| Crystal | Space group | System | experimental value | Functional | Remark | Result |
|---|---|---|---|---|---|---|
| Ba2CoMoO6 | Fm-3m | - | volume = 13.22 Å³/atom (diffraction) | PET-OMat-S (machine-learned potential) | - | volume 13.7 Å³/atom |
| Hf₂Zr₃TiN₆ | #8 | +0.5% (001) biaxial strain | - | PET-MAD-S 1.6 (machine-learned potential) | - | energy relative to the unstrained cell 0.784 meV/atom; mean in-plane stress, positive in tension 2.166 GPa |
| HfSnSi2O8 | Pm | +3% biaxial strain in the (001) plane | - | r²SCAN | - | hole mass (harmonic mean over directions) 1.784 m_e |
| Au₃In₄Sn | #99 | fixed Cu₃In₄Sn cell | - | rev-vdW-DF2 | doubtful | density of states within about 0.2 eV of the Fermi level 0.378 states/eV per atom |
| In₅AlN₄P₂ | #8 | - | - | GGA-PBE | - | bulk modulus 94 GPa |
| NiAs-type MoN | #194 | - | - | GGA-PBE | - | density of states within about 0.2 eV of the Fermi level 0.834 states/eV per atom |
| hcp Cu | P63/mmc | - | Cu (Fm-3m): density = 8.92 g/cm³ (annealed) | GGA-PBEsol | - | density 9.282 g/cm³; mean distance to the nearest neighbour 2.524 Å; lattice constant a 2.524 Å; lattice constant c 4.121 Å; mean distance from the Cu site to its 12 nearest neighbours 2.524 Å |
| tausonite (SrTiO₃) | - | +2.4% [111] uniaxial strain | unstrained SrTiO3 (Pm-3m): volume = 11.91 Å³/atom (diffraction) | rigid-ion Morse (force field) | - | volume 12.2 Å³/atom |